Simulation summary

We ran revPBE0 on palmierite-type barium orthovanadate and found that its volume per atom is 16.3 Å3/atom. When it is measured, the volume is 15.70 Å³/atom (diffraction). We ran mBEEF on trigonal Ta-Ti-Co compound Ta2TiCo9 [P-3m1, trigonal] (-3% equibiaxial strain in (0001)) and found that its electronic DOS in a window of about ±0.4 eV centered on the Fermi energy is 0.686 states/eV per atom. When zinc-blende beryllium telluride (-0.75% uniaxial deformation along [001]) is calculated with GFN1-xTB (tight binding), the volume per atom is 21.4 Å3/atom. We ran MACE-MPA-0 (machine-learned potential) on HgBe3S2Se2 [Pmm2] and found that its ΔHf is -0.68 eV/atom.